Calculated properties

[GGA-PBEsol] OsTeTi (space group F4̄3m, cubic): computed Eg = 0.6 eV
[GGA-PBE] CdS₃Sn₃Te (space group Pmm2, orthorhombic) (remark: doubtful): DOS within ~0.2 eV of EF = 0.091 states/eV per atom
[AM05] Li2AsBiO6 (space group R3): computed minimum vertical band gap = 1.415 eV
[GGA-PBEsol] cubic perovskite KMnF3 (space group Pm-3m), spins ferromagnetic: unit cell dimension a = 4.177 Å, crystallographic density Dx = 3.442 g/cm³, average nearest-neighbor distance ⟨dNN⟩ = 2.261 Å [experiment: KMnF3 (Pm-3m): a = 4.187 Å (240 K, diffraction); KMnF3 (cubic perovskite, Pm-3m): density = 3.409 g/cm³ (298 K, X-ray density)]